DFT results

Q: What does DFT-LDA give for U2Rh2Ga (P4/mbm) (remark: doubtful)?
A: The cell volume per atom is 18.3 Å^3/atom.

Task: estimate the EAM (force field) result for PtCuNi (P3m1) (remark: without LO-TO splitting).
Answer: highest-frequency Γ mode without LO–TO splitting 274 1/cm

Q: What does DD-r2SCANH give for C22H12N2O2S (P-1) (at 1.5 GPa)?
A: The calculated lowest direct band-gap energy E_dir is 2.132 eV.

Q: What does r2SCAN meta-GGA give for CrTiNbN3 (P3m1) (under biaxial strain of +2.25% in the (10-10) plane)?
A: The average DOS within approximately ±0.2 eV of the Fermi level is 0.348 states/eV per atom, the spin polarisation of the electronic states near the Fermi level is -12.93 % and the maximum atom-resolved spin moment is 2.647 μB.

Q: What does SevenNet-l3i5+D3(BJ) (machine-learned potential) give for C10H8N2O2Te (P-1) (remark: doubtful: it relaxed to a cell whose proportions differ from the given one's by over 8%)?
A: The formation energy from the elements is -0.07 eV atom⁻¹.

Q: What does DFT (PBEsol) give for Zr4Pt2NiPd (Pm) (under biaxial strain of +1.6% in the (001) plane)?
A: The cell volume per atom is 18.2 Å^3/atom.

Q: What does DFT (PBEsol) give for SiGe3 (P3m1)?
A: The cell volume per atom is 22.2 Å^3/atom.

Task: estimate the PBEsol+DMFT result for Ag3CuRu2 (Amm2) (under biaxial strain of +1.5% in the (001) plane).
Answer: largest local d moment surviving at long times in the paramagnet 0.920 μB, maximum instantaneous local moment of a d shell 1.762 μB and effective mass enhancement 1.902

Task: estimate the DFT (PBEsol) result for AuAlGeSe4 (I-4) (lattice fixed to that of AuAlSiSe4).
Answer: second-order elastic constant C13 39.14 GPa, second-order elastic constant C33 67.13 GPa, second-order elastic constant C44 28.44 GPa, Poisson's ratio νH in the Hill approximation 0.301, vL (polycrystal) 3.481 km s⁻¹ and polycrystalline transverse sound velocity 1.857 km s⁻¹

Q: What does r2SCAN meta-GGA give for BeHgGe2As4 (Fmm2)?
A: The cell volume per atom is 22.4 Å^3/atom.

Q: What does HSE06 hybrid DFT give for MgTiO3 (R32) (R32-type order, 75% pairs of dissimilar atoms)?
A: The cell volume per atom is 10.1 Å^3/atom.
In experiments on MgTiO3 (R-3), the volume is 10.25 Å³/atom (diffraction).

Task: estimate the CHGNet 0.3.0 (machine-learned potential) result for SiO2 (P6_222).
Answer: cell volume per atom 14.1 Å^3/atom
Measurements on it find a volume of 13.23 Å³/atom (diffraction).

Q: What does rev-vdW-DF2 give for CO2 (Pnma) (at 1 GPa)?
A: The orientationally averaged effective hole mass (harmonic average) is 3.527 mₑ.

Task: estimate the DD-RSH-CAM result for SrSc2S3O (Cmc21) (+1.5% biaxial strain in the (001) plane).
Answer: calculated lowest direct band-gap energy E_dir 2.749 eV

Task: estimate the LDA (VWN) result for InPb2 (I4/mmm) (remark: doubtful).
Answer: average band velocity magnitude at EF 11.34 10⁵ m/s

Q: What does DFT (PBEsol) give for FrAgCu2S2 (C2/m) (C2/m-type order, 67% pairs of dissimilar atoms)?
A: The cell volume per atom is 28.4 Å^3/atom.